With PBE, we obtain for CdHgZnS3 [P3m1] (-2% biaxial strain in the (0001) plane) a lattice parameter a of 4.007 Å, a lattice parameter c of 10.24 Å, a density of 5.534 g/cm³, an average nearest-neighbor distance ⟨dNN⟩ of 2.450 Å, a distance from zinc to the closest atom in its first coordination shell of 2.340 Å and a longest Zn bond length in the first coordination shell of 2.422 Å.
Calculations on Fe5Co3Ni2 [Cmmm] (-1% biaxial strain in the (001) plane) with PBEsol yield a lattice parameter a of 3.528 Å, a b of 17.70 Å, a lattice parameter c of 3.441 Å, a density of 8.864 g/cm³, an average nearest-neighbor distance ⟨dNN⟩ of 2.462 Å and a distance from cobalt to the closest atom in its first coordination shell of 2.460 Å.
With LDA, we obtain for ScInAl₂As₄ [No. 156] ((0001) biaxial strain, ε = -1.5%) a lattice parameter a of 4.041 Å, a lattice parameter c of 27.57 Å, a density of 4.373 g/cm³, an average nearest-neighbor distance ⟨dNN⟩ of 2.491 Å, a distance from arsenic to the closest atom in its first coordination shell of 2.434 Å and a longest As bond length in the first coordination shell of 2.633 Å.
Calculations on Hg₂ClI [No. 107] with r2SCAN yield a lattice parameter a of 4.853 Å, a lattice parameter c of 11.35 Å, a density of 7.000 g/cm³ and an average nearest-neighbor distance ⟨dNN⟩ of 2.561 Å.
Calculations on Pb₂ZrTiO₆ [No. 38] (uniaxially strained by +1% along [010]) with PBE yield a lattice parameter a of 4.033 Å, a b of 8.108 Å, a lattice parameter c of 8.737 Å, a density of 7.549 g/cm³, an average nearest-neighbor distance ⟨dNN⟩ of 2.043 Å and a distance from lead to the closest atom in its first coordination shell of 2.451 Å.
With PBE+D3(BJ), we obtain for tsumoite (BiTe) a lattice parameter a of 4.427 Å, a lattice parameter c of 23.80 Å, a density of 8.302 g/cm³, an average nearest-neighbor distance ⟨dNN⟩ of 3.103 Å and a smallest separation between any bismuth atom and another atom of 3.062 Å. Measurements on BiTe (P-3m1) find a = 4.433 Å (powder XRD) and a density of 8.23 g/cm³ (tsumoite).
Calculations on Pt₄PdNi₃Si₈ [No. 6] ((001) biaxial strain, ε = -2.4%) with LDA yield a lattice parameter a of 5.264 Å, a b of 3.372 Å, a lattice parameter c of 11.92 Å, a density of 10.10 g/cm³, an average nearest-neighbor distance ⟨dNN⟩ of 2.328 Å and a distance from nickel to the closest atom in its first coordination shell of 2.274 Å.
With PBEsol, we obtain for C54 TiGe₂ a lattice parameter a of 4.993 Å, a b of 8.527 Å, a lattice parameter c of 8.734 Å, a density of 6.900 g/cm³, an average nearest-neighbor distance ⟨dNN⟩ of 2.610 Å and a distance from germanium to the closest atom in its first coordination shell of 2.610 Å. In the lab, it shows a = 8.618, b = 5.037, c = 8.796 Å (powder XRD, on the paper's own axes) and a density of 6.69 g/cm³ (TiSi2 type, X-ray).
With PBEsol, we obtain for TaNbAl₆ [No. 12] (at p = 4 GPa) a lattice parameter a of 9.259 Å, a b of 3.791 Å, a lattice parameter c of 7.583 Å, a density of 5.959 g/cm³, an average nearest-neighbor distance ⟨dNN⟩ of 2.679 Å and a distance from aluminum to the closest atom in its first coordination shell of 2.677 Å.
Calculations on MoVS3Se [P3m1] with PBE+D3(BJ) yield a lattice parameter a of 3.177 Å, a lattice parameter c of 12.05 Å, a density of 5.077 g/cm³, an average nearest-neighbor distance ⟨dNN⟩ of 2.392 Å, a distance from selenium to the closest atom in its first coordination shell of 2.481 Å and a longest Se bond length in the first coordination shell of 2.481 Å.
With PBE+U, we obtain for Ba2MnZn2F10 [C2/m] a lattice parameter a of 18.96 Å, a b of 6.120 Å, a lattice parameter c of 8.132 Å and an angle β between the conventional lattice vectors a and c of 111.0 °.
Calculations on FePO4 [Cmcm] with PBE yield a lattice parameter a of 5.307 Å, a b of 7.921 Å, a lattice parameter c of 6.452 Å, a density of 3.694 g/cm³, an average nearest-neighbor distance ⟨dNN⟩ of 1.610 Å and a distance from oxygen to the closest atom in its first coordination shell of 1.535 Å. Experimentally, FePO4 (Cmcm) has a = 5.231, b = 7.774, c = 6.333 Å (neutron powder diffraction, on the paper's own axes) and a density of 3.86 g/cm³ (ε, orthorhombic, CrVO4 type, 298 K, average of several determinations, X-ray crystal structure).